{"compound": "1T-TiSe2", "method": "LDA", "mean density of states in a window of roughly ±0.2 eV centred on EF [states/eV per atom]": 0.322, "average electron speed at the Fermi level [10⁵ m/s]": 4.530}
{"compound": "WSSe", "system": "2D sheet, -0.8% biaxial strain in its plane", "method": "r²SCAN", "E(ε) − E(0) [meV/atom]": 2.269, "avg. in-plane σ2D (tension > 0) [N/m]": -1.433}
{"compound": "cubic perovskite AgTaO3", "system": "-3% biaxial strain in the (001) plane, other dimensions held", "method": "r²SCAN", "calculated band gap Eg [eV]": 2.37}
{"compound": "LaSi2NbO8", "space_group": "I-4m2", "system": "+2.4% biaxial strain in the (100) plane", "method": "HSE06@PBE", "calculated band gap Eg [eV]": 3.97}
{"compound": "BiOF", "space_group": "#57", "method": "HSE06@PBE", "calculated direct band gap [eV]": 4.454, "observed": "BiOF (P4/nmm): band gap 3.6 eV (direct)"}
{"compound": "CoNiCuAl", "space_group": "#119", "method": "r²SCAN", "mean density of states in a window of roughly ±0.2 eV centred on EF [states/eV per atom]": 0.792, "average electron speed at the Fermi level [10⁵ m/s]": 3.781, "spin polarization near the Fermi level [%]": -56.94, "maximum spin magnetic moment on a single atom [μB]": 1.548}
{"compound": "PbCdS2", "space_group": "#140", "method": "HSE06", "calculated direct band gap [eV]": 0.504}
{"compound": "HfSnSe2Te2", "space_group": "#6", "method": "LDA", "mean density of states in a window of roughly ±0.2 eV centred on EF [states/eV per atom]": 0.245}
{"compound": "Fe5Co6Pt", "space_group": "Pmmm", "system": "+1.8% shear strain between [100] and [001]", "method": "EAM (force field)", "E(ε) − E(0) [meV/atom]": 1.503, "τ_shear [GPa]": 2.352}
{"compound": "cubic NbC", "system": "on the lattice of NbN", "method": "MACE-MPA-0 (machine-learned potential)", "VRH shear modulus G [GPa]": 195.3, "Hill-averaged Young's modulus [GPa]": 502.3, "elastic modulus C11 [GPa]": 774.0, "elastic modulus C12 [GPa]": 199.9, "elastic modulus C44 [GPa]": 150.2, "observed": "unstrained NbC (Fm-3m): Young's modulus 580 GPa; unstrained NbC (cubic, Fm-3m): shear modulus 200 GPa (293 K); unstrained NbC (rock salt, Fm-3m): C11 620 GPa (single crystal), C12 200 GPa (single crystal), C44 150 GPa (single crystal)"}
{"compound": "Hf2ZrS6", "system": "2D sheet", "method": "GLLB-SC", "remark": "doubtful", "CBM effective mass [m_e]": 0.48}
{"compound": "HfNbSi2C4", "space_group": "P3m1", "system": "+1.5% uniaxial strain along [0001]", "method": "PET-MAD-S 1.6 (machine-learned potential)", "E(ε) − E(0) [meV/atom]": 1.847, "σ_uniaxial (tensile > 0) [GPa]": 3.188}
{"compound": "Fe2CoPtB4", "space_group": "#6", "method": "PET-OMat-S (machine-learned potential)", "formation energy from the elements [eV atom⁻¹]": -0.22}
{"compound": "Na2CdSnO4", "space_group": "#187", "method": "MACE-MPA-0 (machine-learned potential)", "elastic modulus C44 [GPa]": 32.75, "νH": 0.343, "longitudinal wave speed cL in a polycrystal [km/s]": 4.523, "transverse sound velocity vt of the polycrystalline aggregate [km/s]": 2.213, "θD^el [K]": 297.2}
{"compound": "TiO2", "space_group": "P3121", "system": "+1.2% biaxial strain in the (0001) plane", "method": "PBEsol", "V/N [Å³/atom]": 19.9, "observed": "unstrained TiO2 (P42/mnm): volume 10.40 Å³/atom (diffraction)"}
{"compound": "Pb3LaTa3O12", "space_group": "R3m", "method": "SevenNet-0 (machine-learned potential)", "remark": "without LO-TO splitting", "highest Γ-point phonon frequency [cm^-1]": 848}
{"compound": "Si3N4", "space_group": "#227", "system": "on the lattice of Ge3N4", "method": "GLLB-SC", "calculated band gap Eg [eV]": 4.69, "observed": "unstrained Si3N4 (amorphous): band gap 5.0 eV (stoichiometric)"}
{"compound": "Ge2SeS", "space_group": "P4/mmm", "method": "PBEsol", "crystallographic density Dx [g cm⁻³]": 5.242, "mean nearest-neighbour (NN) spacing [Å]": 2.727, "lattice parameter a [Å]": 3.859, "lattice parameter c [Å]": 5.453, "⟨d⟩ from the Ge site to its 6 NNs [Å]": 2.728}
{"compound": "Sb2GaAlN4", "space_group": "#156", "method": "MACE-MPA-0 (machine-learned potential)", "V/N [Å³/atom]": 15.4}
{"compound": "BaPd2CSe", "space_group": "P4mm", "system": "-1% biaxial strain in the (100) plane", "method": "PBEsol", "V/N [Å³/atom]": 18.6}
{"compound": "In3SbSe6", "system": "2D sheet", "method": "LDA", "remark": "doubtful", "IP [eV]": 5.86}
{"compound": "Bi3SbS3Te3", "space_group": "R3m", "system": "+2% uniaxial strain along [1-100]", "method": "PBE+D3(BJ)", "lattice parameter a [Å]": 4.218, "lattice parameter c [Å]": 56.98, "crystallographic density Dx [g cm⁻³]": 7.058, "mean nearest-neighbour (NN) spacing [Å]": 2.900, "shortest Bi–X distance (X in the first shell) [Å]": 2.750, "maximum distance from Bi to its first-shell neighbors [Å]": 3.220}
{"compound": "InAlSb2", "space_group": "#115", "system": "+3% shear strain between [001] and [110]", "method": "PBE", "CBM effective mass [m_e]": 0.05}
{"compound": "Zr2Nb3N5", "space_group": "#187", "method": "PBE", "remark": "doubtful: it includes the strain energy of another functional's geometry", "formation energy from the elements [eV atom⁻¹]": -1.43}
{"compound": "Ga5P4As", "space_group": "I-4m2", "method": "GFN1-xTB (tight binding)", "lowest zone-centre optic mode frequency (negative when imaginary) [cm^-1]": 60.49}
{"compound": "LaYNb2O8", "space_group": "P2", "system": "-0.75% biaxial strain in the (100) plane", "method": "PBEsol", "V/N [Å³/atom]": 12.6}
{"compound": "wurtzite HgS", "method": "PBE", "crystallographic density Dx [g cm⁻³]": 7.155, "mean nearest-neighbour (NN) spacing [Å]": 2.594, "lattice parameter a [Å]": 4.244, "lattice parameter c [Å]": 6.925, "⟨d⟩ from the Hg site to its 4 NNs [Å]": 2.598, "observed": "HgS (cinnabar, P3121): density 8 g/cm³ (mineral, rounded specific gravity)"}
{"compound": "V3Mn3Pb2", "space_group": "#6", "method": "MACE-MPA-0 (machine-learned potential)", "VRH shear modulus G [GPa]": 39.90, "Hill-averaged Young's modulus [GPa]": 103.0}
{"compound": "Cd3ZnSe4", "space_group": "#6", "method": "PBEsol", "calculated band gap Eg [eV]": 0.59}
{"compound": "Fe3TlSe3", "space_group": "#176", "method": "r²SCAN", "mean density of states in a window of roughly ±0.4 eV centred on EF [states/eV per atom]": 0.668, "spin polarization near the Fermi level [%]": 1.21, "maximum spin magnetic moment on a single atom [μB]": 2.471}
{"compound": "Cs2SnGeCl6", "space_group": "#123", "method": "PBEsol", "crystallographic density Dx [g cm⁻³]": 3.590, "mean nearest-neighbour (NN) spacing [Å]": 2.863, "lattice parameter a [Å]": 5.372, "lattice parameter c [Å]": 10.74, "⟨d⟩ from the Cs site to its 12 NNs [Å]": 3.798}
{"compound": "La2NiRuO6", "space_group": "#14", "method": "PBE+U", "formation energy from the elements [eV atom⁻¹]": -2.66}